First-principles data

When BaVNiAs2 in I-4m2 is calculated with r2SCAN meta-GGA, the density of states within about 0.2 eV of the Fermi level is 0.421 states/eV per atom, the spin polarisation near the Fermi level is 42.27 %, the shear modulus (Hill average) is 35.51 GPa, the Young's modulus (Hill average) is 90.66 GPa, the elastic constant C11 is 126.8 GPa and the elastic constant C12 is 34.65 GPa. When a (100)-oriented V10Mo surface in C2/m, #12 (10.6 Å film) is calculated with DFT-LDA, the density of states within about 0.2 eV of the Fermi level is 1.411 states/eV per atom. We ran GGA-PBEsol on the (10-10) surface of ZrV2 in P63/mmc (13.4 Å film) and found that its density of states within about 0.2 eV of the Fermi level is 1.471 states/eV per atom. We ran r2SCAN+D3(BJ)-ATM on a (10-10)-oriented Sc3Zn4Si2 surface in P-62m, #189 (5.6 Å film) and found that its density of states within about 0.2 eV of the Fermi level is 0.449 states/eV per atom. When NpAs in Fm-3m is calculated with HSE06 hybrid DFT, the density of states within about 0.2 eV of the Fermi level is 0.600 states/eV per atom, the spin polarisation near the Fermi level is 64.45 % and the largest spin moment on one atom is 3.362 μB. Experiment gives NpAs (Fm-3m) an ordered moment of 2.5 μB (for Np). We ran GGA-PBEsol on Ta5W4Zn in P4/mmm, #123 and found that its density of states within about 0.2 eV of the Fermi level is 0.670 states/eV per atom, its shear modulus (Hill average) is 78.28 GPa, its Young's modulus (Hill average) is 211.7 GPa, its elastic constant C11 is 341.5 GPa, its elastic constant C12 is 207.9 GPa and its elastic constant C13 is 176.8 GPa. We ran GGA-PBEsol on a (100)-oriented Mg3Rh2Zn4 surface in C2/m, #12 (4.2 Å film) and found that its density of states within about 0.2 eV of the Fermi level is 0.542 states/eV per atom. When a (001)-oriented Ti4Nb2Mo surface in P-1, #2 (12.1 Å film) is calculated with r2SCAN meta-GGA, the density of states within about 0.2 eV of the Fermi level is 1.345 states/eV per atom.